Calculated properties

We ran r2SCAN+rVV10 on Ta5V (space group P4/mmm, #123) and found that its mean atomic volume is 17 Å³ per atom.
When CoN (space group F-43m, #216) (uniaxial strain ∥ [110]: -4.5%) is calculated with optB88-vdW, the mean atomic volume is 9 Å³ per atom.
We ran MACE-MPA-0 (machine-learned potential) on chalcopyrite AgAlSe2 (space group I-42d) (at 2 GPa) and found that its mean atomic volume is 24 Å³ per atom. In the lab, AgAlSe2 (I-42d) at ambient pressure shows a volume of 23.83 Å³/atom (diffraction).
When Ga3Al3N2Sb4 (space group P3m1, #156) is calculated with r²SCAN, the mean atomic volume is 23 Å³ per atom.
We ran r²SCAN on MgRuAs (space group P4/nmm) and found that its mean atomic volume is 17 Å³ per atom.
When La2TaNb3Ru4 (space group C222, #21) is calculated with GGA-PBEsol, the mean atomic volume is 20 Å³ per atom.
We ran r²SCAN on Y2Sc2InN5 (space group Immm, #71) and found that its mean atomic volume is 13 Å³ per atom.
When Ga4TeSe2S (space group Cm) is calculated with SevenNet-0+D3(BJ) (machine-learned potential), the mean atomic volume is 25 Å³ per atom.
We ran TM on MnFeSi4 (space group P4/mmm, #123) and found that its mean atomic volume is 12 Å³ per atom.
We ran HSE on Pb4SnS5 (space group R-3m) and found that its mean atomic volume is 26 Å³ per atom.
We ran N12 on BaMnGa2Ge (space group P4/mmm, #123) (biaxially strained by +1.2% in the (100) plane) and found that its mean atomic volume is 20 Å³ per atom.
We ran PBE0 on Ga4Al4NAs7 (space group R3m, #160) and found that its mean atomic volume is 21 Å³ per atom.
When RbCo2P2 (space group I4/mmm, #139) is calculated with SevenNet-0 (machine-learned potential), the mean atomic volume is 19 Å³ per atom.
When Mg3CuZn2 (space group P4/mmm) is calculated with PET-MAD-S 1.6 (machine-learned potential) (remark: doubtful: it relaxed to a cell whose proportions differ from the given one's by over 8%), the mean atomic volume is 16 Å³ per atom.
We ran PET-OMAD-S (machine-learned potential) on HfC2 (space group P6/mmm, #191) and found that its mean atomic volume is 9 Å³ per atom.
When NaPdO6Br (space group P312, #149) is calculated with r2SCAN+D3(BJ)-ATM, the mean atomic volume is 12 Å³ per atom.
We ran MS1 on VNb2C2 (space group Immm) and found that its mean atomic volume is 12 Å³ per atom.
When Ge4Si3C (space group Pm) (-1.2% biaxial strain in the (100) plane) is calculated with PET-OMat-S (machine-learned potential), the mean atomic volume is 19 Å³ per atom.
We ran PET-MAD-S 1.6 (machine-learned potential) on SrIrCuZn (space group R3m) (-0.5% uniaxial strain along [1-100]) and found that its mean atomic volume is 21 Å³ per atom.
When InAl2NP2 (space group Imm2, #44) (biaxially strained by -1.5% in the (001) plane) is calculated with GGA-PBEsol, the mean atomic volume is 18 Å³ per atom.
When zinc blende HgTe is calculated with GGA-PBEsol, the mean atomic volume is 35 Å³ per atom. Measurements on HgTe (F-43m) find a volume of 34.01 Å³/atom (diffraction).
When Al5P2As3 (space group C2, #5) is calculated with SOGGA, the mean atomic volume is 22 Å³ per atom.
We ran BLYP+D3(BJ) on Ag2CdGeTe2Se2 (space group C2) and found that its mean atomic volume is 28 Å³ per atom.
When fcc Al is calculated with PET-OMAD-S (machine-learned potential), the mean atomic volume is 16 Å³ per atom. In the lab, it shows a volume of 16.60 Å³/atom (diffraction).